Formula  Symmetry  System  Method  Remark  Result  lab value
rhombohedral In₂Ti₅N₃  R3̄m  -  phonons alone in r2SCAN, at 300 K  -  r2SCAN electron mean free path at 300 K, including any spin-orbit correction 3.7 nm; r2SCAN electron-phonon resistivity at 300 K, SOC-corrected where applicable 59.30 μΩ-cm  -
BaCaGa4O8  P-31m  -  HSE06, on the structure from r2SCAN  -  HSE06 electronic dielectric constant 3.21  -
monoclinic MgZr₄O₉  C2/m  -  r²SCAN  -  theoretical density 5.36 g cm⁻³; energy relative to competing phases 64 meV/atom; cohesive energy of the solid 7.14 eV atom⁻¹  -
half-Heusler TiPtGe  F4̄3m  temperature: 300  Boltzmann equation in PBEsol  -  average lattice thermal conductivity at 300 K from the Boltzmann transport equation (PBEsol) 27.53 W/m-K; PBEsol Boltzmann-transport lattice thermal conductivity κl along the lowest-κ direction at 300 K 27.53 W/m-K; ratio of highest to lowest directional lattice thermal conductivity at 300 K from the Boltzmann transport equation with PBEsol 1.00; average phonon linewidth-to-frequency ratio at 300 K from the Boltzmann transport equation with PBEsol 0.42 %; relative contribution of phonon coherences to the lattice thermal conductivity at 300 K (BTE, PBEsol) 0.90 %  -
monoclinic Sr₃Ni₄As₄  C2/m  -  r²SCAN  -  theoretical energy band gap 0.00 eV  -
monoclinic Ba₃SrY₈Cu₄O₂₀  Pm  -  Boltzmann equation in r2SCAN+U  without scattering by spins  ratio of the largest to the smallest principal lattice thermal conductivity at 300 K in r2SCAN with a Hubbard U correction 1.63; lattice thermal conductivity along the least conductive direction at 300 K (r2SCAN+U) 1.38 W/m-K; κl,avg (300 K, phonon BTE, r2SCAN+U) 1.78 W/m-K  -
antifluorite Mg2Sn  Fm-3m  -  r²SCAN  -  volume 25.7 Å3/atom  volume 25.73 Å³/atom (diffraction)
monoclinic strontium orthogermanate(010) surface  P2₁/c  -  r²SCAN  -  γ_surf 0.89 J m⁻²  -
BiIn4Se3  I4/mmm  -  r2SCAN+rVV10  -  bulk modulus B 58 GPa  -
orthorhombic AgSbTe  Pnma  -  r²SCAN  -  volume 33.3 Å3/atom  -
Ca2Ga2SiO6(OH)2  I-42m  -  r2SCAN+rVV10  -  modulus of rigidity (G) 44 GPa; Young's modulus 114 GPa  -
YSi3  I4/mmm  -  r2SCAN+rVV10  -  theoretical energy band gap 0.00 eV  -
hexagonal NbCrSi  P6̄2m  -  r²SCAN  -  modulus of rigidity (G) 113 GPa; Young's modulus 279 GPa  -
BaY2PdO5  P4/mbm  -  r²SCAN  -  volume 13.9 Å3/atom  volume 13.78 Å³/atom (diffraction)
AgCuHgGeSe4  I-4  temperature: 300  Boltzmann equation in the hybrid HSE06  -  mean phonon thermal conductivity at 300 K from Boltzmann transport with the HSE06 hybrid functional 1.06 W/m-K; lowest principal lattice thermal conductivity (LTC) at 300 K from an HSE06 phonon BTE calculation 0.98 W/m-K; κL anisotropy (max/min) at 300 K from the HSE06 phonon BTE 1.14; mode-averaged relative phonon linewidth ⟨Γ/ω⟩ (HSE06 + BTE, 300 K) 5.30 %; proportion of lattice thermal conductivity due to interband phonon tunnelling at 300 K (Boltzmann transport, HSE06) 10.00 %  -
monoclinic BaTh₂S₅  P2₁/c  -  HSE  -  theoretical smallest direct band-gap energy Eg,dir 2.58 eV  -